Benchmark for weissbergite (TlSbS2) (P-1)

Density. Calculations give 6.06 g/cm³ with r2SCAN+rVV10, 5.637 g/cm³ with hybrid DFT (HSE06), 6.38 g/cm³ with HSE06+D3, 5.79 g/cm³ with DFT (r2SCAN) and 5.5 g/cm³ with DFT (PBE). Experiment gives 5.79 g/cm³ (weissbergite).

Electronic dielectric constant. Calculations give 7.81 with r2SCANh, 9.17 with r2SCAN, on the r2SCAN+rVV10 structure, 7.17 with r2SCAN0, 8.84 with DFT (PBE), 8.97 with HSEsol, 14.2 with DFT (LDA), 8.54 with r2SCAN, on the r2SCAN+D4 structure, 7.43 with hybrid DFT (HSE06), 8.39 with DFT (r2SCAN), 10.1 with r2SCAN+rVV10 with independent particles and r2SCAN+rVV10's gap, on the r2SCAN+rVV10 structure, 12.2 with DFT (PBEsol), 7.3 with PBE0, 6.61 with BLYP and 11.1 with PBE+D3. Measurements give 10.732 (300 K, refractive index dispersion).

Band gap. Calculations give 1.45 eV with r2SCAN+rVV10, corrected for spin-orbit coupling, 1.21 eV with optB88-vdW, 2.22 eV with r2SCANh, 2.51 eV with PBE0, on the r2SCAN+rVV10 structure, 0.75 eV with DFT (LDA), 1.80 eV with HLE17, on the r2SCAN+rVV10 structure, 1.41 eV with DFT (PBE), 2.06 eV with hybrid DFT (HSE06), 1.00 eV with DFT (PBEsol), 1.52 eV with MS2, 1.68 eV with HSE06+D3, 2.81 eV with PBE0, 2.35 eV with GLLB-SC, on the r2SCAN+rVV10 structure and 1.60 eV with BEEF-vdW. In the lab it is 1.42 eV (thermal gap, conductivity vs temperature), 1.56 eV (300 K, indirect, reflectivity), 1.54 eV (300 K, indirect, electroabsorption) and 1.67 eV (direct).

Static dielectric constant. Calculations give 41.8 with PBE+D3, 46.3 with r2SCAN and r2SCAN+rVV10, 46.3 with DFT (LDA), 69.9 with r2SCANh, 49.6 with DFT (PBE), 48.3 with r2SCAN+D3, 59.5 with HSEsol, 46.3 with r2SCAN+rVV10, 57 with DFT (r2SCAN), 45.8 with r2SCAN+D4 and 45.8 with DFT (PBEsol). Experiment gives 11.891 (300 K).

Volume. Calculations give 28.7 Å³/atom with PBE0, 28.74 Å³/atom with hybrid DFT (HSE06), 39.05 Å³/atom with RPBE, 29.48 Å³/atom with DFT (PBE), 27.54 Å³/atom with r2SCAN+D4, 27.69 Å³/atom with optB88-vdW, 26.33 Å³/atom with HSEsol, 24.47 Å³/atom with DFT (LDA), 26.72 Å³/atom with r2SCAN+rVV10, 26.28 Å³/atom with PBE+D3, 26.88 Å³/atom with r2SCAN+D3, 27.96 Å³/atom with DFT (r2SCAN), 26.55 Å³/atom with OFR2 and 25.95 Å³/atom with vdW-DF-cx. Experiment gives 26.66 Å³/atom (diffraction).

Direct gap. Calculations give 2.24 eV with r2SCANh, 2.00 eV with r2SCANh, on the r2SCAN+rVV10 structure, 1.17 eV with rev-vdW-DF2, 1.43 eV with DFT (PBE), 1.14 eV with PBE+D3, 1.76 eV with BLYP, 0.75 eV with DFT (LDA), 1.33 eV with AM05, 2.86 eV with PBE0, 1.01 eV with DFT (PBEsol), 1.88 eV with HSE06, on the r2SCAN+rVV10 structure, 1.74 eV with DFT (r2SCAN), 2.20 eV with TASK, on the r2SCAN+rVV10 structure and 2.45 eV with QSGW, on the r2SCAN+rVV10 structure. In the lab it is 1.69 eV (smallest direct gap, 300 K, reflectivity).